{"compound": "Zr3Co2PdAl3", "space_group": "#157", "system": "neutral Al_Zr, 27-atom cell, μ_i = μ_i(pure element)", "method": "PET-OMAD-S (machine-learned potential)", "E_form [eV]": 1.07}
{"compound": "Sc4Sb2PS", "space_group": "#10", "system": "neutral V_Sb (site 1 of 2), 32-site supercell", "method": "DFT-HSE06", "density of states within about 0.4 eV of the Fermi energy [states/eV per atom]": 0.319}
{"compound": "2H-stannic sulfide", "space_group": "#164", "system": "vanadium-for-Sn substitution, site fraction 1/9", "method": "optB88-vdW", "highest spin moment of any atom [Bohr magnetons]": 1.032}
{"compound": "NbMo2CrN4", "space_group": "#156", "system": "Ta_Nb, site fraction 1/4", "method": "HSE12s", "remark": "doubtful: the cells may differ in a second way, such as a distortion that only some of them made, so their differences needn't come from the stated change", "density of states within about 0.4 eV of the Fermi energy [states/eV per atom]": 0.341}
{"compound": "MgAgInSe3", "space_group": "#8", "method": "DFT-r2SCAN", "Voigt–Reuss–Hill shear modulus [GPa]": 14.42, "Hill-averaged Young's modulus [GPa]": 39.46, "polycrystalline Poisson's ratio ν (Hill average)": 0.368, "v_L (polycrystal) [km s⁻¹]": 3.767, "transverse acoustic velocity v_T in polycrystalline form [km s⁻¹]": 1.719, "elastic Debye temperature θ_D [K]": 191.2}
{"compound": "Rh2PtCuAl8", "space_group": "#21", "method": "DFT-PBEsol", "density of states within about 0.4 eV of the Fermi energy [states/eV per atom]": 0.414}
{"compound": "IrNiSi", "space_group": "#129", "system": "(001) surface, 11.9 Å thin film", "method": "DFT-r2SCAN", "mean nearest-neighbour distance [angstrom]": 2.367, "film thickness t from the outermost nuclear positions [angstrom]": 9.877, "shortest interatomic distance [angstrom]": 2.313}
{"compound": "KBa2O6I", "space_group": "#148", "system": "neutral K_Ba, 30-atom cell, μ_i = μ_i(pure element)", "method": "r2SCAN+rVV10", "remark": "doubtful: it includes the strain energy of another functional's geometry", "E_form [eV]": 4.86}
{"compound": "Fe2Pt2Ni5", "space_group": "C2/m", "system": "(100) surface, 12.0 Å film", "method": "DFT-r2SCAN", "density of states within about 0.2 eV of the Fermi energy [states/eV per atom]": 0.797, "spin polarization near the Fermi level [%]": -63.53, "highest spin moment of any atom [Bohr magnetons]": 3.116}
{"compound": "Hf3MnIr2", "space_group": "#123", "method": "DFT-HSE06", "calculated band gap E_g [eV]": 0.00}
{"compound": "MgNiSi", "space_group": "#129", "system": "(100) surface, 9.6 Å thin film", "method": "DFT-PBEsol", "density of states within about 0.2 eV of the Fermi energy [states/eV per atom]": 0.576}
{"compound": "Mn2Fe2CoPd2Ni", "space_group": "#69", "method": "BEEF-vdW", "remark": "doubtful: it includes the strain energy of another functional's geometry", "Fe4CoPd2Ni–Mn4CoPd2Ni mixing energy (I4/mmm endmembers as reference) [meV per atom]": 67.45}
{"compound": "YVO3", "space_group": "#62", "method": "r2SCAN+rVV10", "highest spin moment of any atom [Bohr magnetons]": 1.499, "observed": "ordered moment 1.6 μB (distorted perovskite, below 71 K, for V, neutron scattering)"}
{"compound": "Zn4SeTeS2", "space_group": "#8", "method": "DFT-PBEsol", "ΔE_f [eV/atom]": -0.62}
{"compound": "Hf3GeO8", "space_group": "#121", "system": "Lu_Hf (8-fold site), site fraction 1/12", "method": "rVV10", "remark": "doubtful: it includes the strain energy of another functional's geometry", "substitution energy E_sub [eV]": 2.41}
{"compound": "TaV5W4", "space_group": "#123", "method": "DFT-PBEsol", "density of states within about 0.2 eV of the Fermi energy [states/eV per atom]": 0.984}
{"compound": "Sr2ZnHg2Al", "space_group": "#187", "method": "DFT-HSE06", "density of states within about 0.4 eV of the Fermi energy [states/eV per atom]": 0.482}
{"compound": "Ba2La2NiTe2O12", "space_group": "#148", "system": "neutral V_O (next to 1 Te), 38-site supercell", "method": "DD-r2SCANH", "calculated largest energy gap near the Fermi level [eV]": 3.646, "calculated HOMO-LUMO gap [eV]": 3.646, "total magnetic moment per cell [Bohr magnetons]": 4, "highest spin moment of any atom [Bohr magnetons]": 1.780}
{"compound": "BaRh2GaAs", "space_group": "#107", "method": "DFT-PBEsol", "lowest optical-branch frequency at the BZ center (negative for an imaginary mode) [cm⁻¹]": 94.77}
{"compound": "WPt2Ni", "space_group": "I4/mmm", "system": "(100) surface, 9.5 Å film", "method": "rev-vdW-DF2", "remark": "doubtful: it includes the strain energy of another functional's geometry", "E_surf [J/m^2]": 2.82}
{"compound": "Y5NiSe4", "space_group": "#87", "system": "(001) surface, 11.4 Å thin film", "method": "DFT-r2SCAN", "remark": "doubtful: the average over energy may be far from the value at the Fermi level itself, and can even change the other way", "density of states within about 0.2 eV of the Fermi energy [states/eV per atom]": 0.707}
{"compound": "O1-nickel(IV) oxide", "space_group": "#164", "system": "Co_Ni, site fraction 1/9", "method": "r2SCAN+rVV10", "calculated largest energy gap near the Fermi level [eV]": 0.667, "calculated HOMO-LUMO gap [eV]": 0.667}
{"compound": "KTeOF3", "space_group": "#4", "method": "DFT-PBEsol", "cell length a [angstrom]": 6.030, "unit cell dimension c [angstrom]": 7.801, "cell angle beta (conventional cell) [deg]": 91.47}
{"compound": "Pt2Au3", "space_group": "#166", "system": "(10-11) surface, 4.9 Å thin film", "method": "DFT-PBEsol", "E_surf [J/m^2]": 1.50}
{"compound": "Ba3LaY3O9", "space_group": "R3", "method": "SevenNet-l3i5 (machine-learned potential)", "second-order elastic constant C44 [GPa]": 31.14, "highest Γ-point phonon frequency of the simulation cell [cm⁻¹]": 624.7, "polycrystalline Poisson's ratio ν (Hill average)": 0.316, "v_L (polycrystal) [km s⁻¹]": 5.307, "transverse acoustic velocity v_T in polycrystalline form [km s⁻¹]": 2.754, "elastic Debye temperature θ_D [K]": 348.5}
{"compound": "γ′-tetracobalt nitride", "system": "Ni_Co (12-fold site), site fraction 1/32", "method": "PBEsol+DMFT", "max. long-lived d moment (PM state) [Bohr magnetons]": 1.735, "max. d-shell μ_inst [Bohr magnetons]": 1.914}
{"compound": "IrRh3", "space_group": "#47", "system": "(110) surface, 8.8 Å thin film", "method": "DFT-HSE06", "remark": "doubtful", "density of states within about 0.2 eV of the Fermi energy [states/eV per atom]": 0.901}
{"compound": "Zr2Ge", "space_group": "#157", "system": "neutral V_Zr (11-fold site), 27-site supercell", "method": "r2SCAN+rVV10", "density of states within about 0.4 eV of the Fermi energy [states/eV per atom]": 0.726}
{"compound": "Cd4Zn2S5Se", "space_group": "#156", "system": "neutral V_Cd (site 4 of 4), 36-atom cell, μ_i = μ_i(pure element)", "method": "DFT-PBEsol", "remark": "doubtful", "E_form [eV]": 3.61}
{"compound": "Rb2RhF6", "space_group": "P-3m1", "method": "DFT-r2SCAN", "cell length a [angstrom]": 5.914, "unit cell dimension c [angstrom]": 4.780, "mass density [g/cm³]": 4.449, "mean nearest-neighbour distance [angstrom]": 2.152, "shortest interatomic distance [angstrom]": 1.922, "observed": "a = 5.9, c = 4.8 Å (trigonal)"}
{"compound": "m-lanthanum orthoniobate", "system": "Se_O (site 2 of 2), site fraction 1/16", "method": "GW (G0W0 from HSE06)", "calculated largest energy gap near the Fermi level [eV]": 4.418, "calculated HOMO-LUMO gap [eV]": 4.418, "observed": "LaNbO4 (C2/c): optical gap 4.35 eV (from a fit that allows for excitons, at an unstated temperature, by diffuse reflectance, on a powder)"}
{"compound": "Ba2AgAuSb2", "space_group": "#187", "system": "neutral V_Au, 24-site supercell", "method": "DFT-PBEsol", "density of states within about 0.4 eV of the Fermi energy [states/eV per atom]": 0.219}